Calculated properties

According to LDA, MgSnN2 [I-42d] has a calculated direct gap E_g,dir of 1.304 eV. Experimentally, MgSnN2 (alloy, Fm-3m) has a band gap of 2.3 eV.

At the r²SCAN level, rhombohedral CaC6 shows a volume per atom of 10.3 Å3/atom.